Calculations on orthorhombic SrCaTc2O6 (space group Pmc21) with DFT-r2SCAN yield a mass per unit volume of 5.80 g cm⁻³, a decomposition energy (negative if stable) of 12 meV/atom and a cohesive energy of 5.76 eV/atom.
With DD-r2SCANH with spin-orbit coupling, we obtain for In3GaBr4 (space group Pmm2) a minimum direct energy gap less the fundamental gap with the dielectric-dependent hybrid DD-r²SCANH of 0.50 eV.
Calculations on RbClO3 (space group R3m) with DD-r2SCANH with spin-orbit coupling yield a minimum direct energy gap less the fundamental gap with the dielectric-dependent hybrid DD-r²SCANH of 0.00 eV.
Calculations on orthorhombic YPb (space group Cmcm) with DFT-r2SCAN yield a magnetic moment of 0.0 μB per atom.
Calculations on ScFe6Be6 (space group Immm) with DFT-r2SCAN yield a volume of 11 Å3/atom.
With DFT-HSE06, we obtain for orthorhombic LiTiIrO4 (space group Imma) a calculated E_g of 2.0 eV.
With DFT-PBE, we obtain for KCrI3 (space group Pnma) a magnetic moment of 0.8 μB per atom.
Calculations on tetragonal Rb2NaMnBr6 (space group I4/m) with r2SCAN+U yield a volume of 32 Å3/atom.
With r2SCAN+U, we obtain for orthorhombic BaSrCo2O5 (space group Pmmm) a mass per unit volume of 5.90 g cm⁻³.
Calculations on Li3Sc3Nb2C4 (space group P-3m1) with DFT-r2SCAN yield a volume of 16 Å3/atom.
Calculations on rhombohedral AgVCl6 (space group R-3) with r2SCAN+rVV10 yield a mass per unit volume of 3.52 g cm⁻³, a decomposition energy (negative if stable) of 11 meV/atom and a cohesive energy of 3.12 eV/atom.
Calculations on ScCoSi (space group Pnma) with DFT-r2SCAN yield a mass per unit volume of 5.07 g cm⁻³, a decomposition energy (negative if stable) of -57 meV/atom and a cohesive energy of 5.26 eV/atom.
Calculations on orthorhombic Li3Mn2ZnP3 (space group Imm2) with r2SCAN+rVV10 yield a volume of 16 Å3/atom.
With DFT-HSE06, we obtain for orthorhombic AsN (space group Pca21) a calculated E_g of 2.3 eV.
With DFT-r2SCAN, we obtain for monoclinic NaB2F7 (space group C2) an electronic contribution to the dielectric constant from r2SCAN of 1.60.
Calculations on tetragonal FeO (space group P-4m2) with r2SCAN+U yield a largest site-resolved magnetic moment of 3.45 μB, a saturation magnetic polarisation J_s of 0.00 T and an energy of the lowest non-ferromagnetic order relative to the ferromagnetic state of -81 meV per magnetic atom. Measurements on FeO (Fm-3m) find an ordered moment of 4.03 μB (for Fe, for the composition Fe₀.₉₉O, at 8 K, by neutron diffraction, on a powder).
With DFT-PBEsol, we obtain for monoclinic Ti3Ta2N6 (space group C2/m) an E_form of -1.6 eV/atom.
Calculations on orthorhombic As2Se2S (space group Pmn21) with HSE06+D3 yield a calculated E_g of 1.1 eV. In the lab, As2Se2S (amorphous) shows an optical gap of 1.62 eV (298 K, glass; edge at 15% transmission, 0.178 cm thick (absorption about 8 cm-1), optical transmission).
With DFT-r2SCAN, we obtain for hexagonal ZrNi2Be2Si (space group P-62m) a volume of 12 Å3/atom.
With DFT-r2SCAN, we obtain for tetragonal YMn2B2 (space group I4/mmm) a volume of 12 Å3/atom.
Calculations on B2 MnNi with DFT-r2SCAN yield a largest site-resolved magnetic moment of 3.78 μB, a saturation magnetic polarisation J_s of 2.25 T, an abs((N_↑ − N_↓)/(N_↑ + N_↓)) at E_F of 39 % and an energy of the lowest non-ferromagnetic order relative to the ferromagnetic state of 138.6 meV per magnetic atom.
With r2SCAN+rVV10, we obtain for triclinic BaPb(CO3)2 (space group P-1) a volume of 14 Å3/atom.
Calculations on Ca2Bi5 (space group P4/mbm) with DFT-r2SCAN yield a volume of 32 Å3/atom.
Calculations on cubic Ba2AuN (space group Fd-3m) with r2SCAN+rVV10 yield a shear modulus of 20 GPa and a modulus of elasticity in tension of 53 GPa.